Calculated properties

compound  symmetry  system  theory  result  expt.
β-magnesium arsenide  -  -  r2SCAN+rVV10  hole effective mass in the heaviest direction 1.38 m_e; separation ΔE between the top valence band and the next lower band at the hole band edge 0.51 eV; minimum interband spacing to the next-higher band over near-edge electron states 3.23 eV; closest approach in energy of the top valence band to the next lower band around the VBM 0.42 eV; larger of the average electron and hole effective masses 0.33 m_e  -
tetragonal Al₂Ti  I4₁/amd  -  phonons alone in r2SCAN, at 300 K  mean free path of conduction electrons at 300 K with the r2SCAN meta-GGA 13.1 nm  -
orthorhombic PdCsBr₃  Immm  -  r2SCAN+rVV10  enthalpy of formation -1.0 eV atom⁻¹  -
rhombohedral Ni₂KS₃  R3̄m  -  HSE06  calculated Eg^dir 1.49 eV  -
orthorhombic CoThB₄  Cmmm  -  PET-MAD, quasi-harmonic to first order, on a structure that the potential relaxed and DFT didn't  αc (300 K, MLIP) 15.1 ppm/°C  -
cubic Al₂OsRu  Fm3̄m  wavelength: 633, thickness: 10  PBEsol  difference in %R between polarizations (λ = 633 nm) 0 points; mean absorption cross section per unit volume of a small sphere in water at wavelengths from 400 to 700 nm 26.3 μm² per μm³; mean absorption cross section per unit volume of a small sphere in water at wavelengths from 700 to 1350 nm 1.9 μm² per μm³; avg. imaginary dielectric constant from band-to-band transitions (800–2500 nm) 2.3  -
tetragonal TiLaKO₄  P4/nmm  -  DD-r2SCANH with spin-orbit coupling  calculated Eg 5.1 eV  band gap 4.09 eV (powder)
tetragonal Rh₃SrAs  P4mm  -  PBE  calculated Eg 0.0 eV  -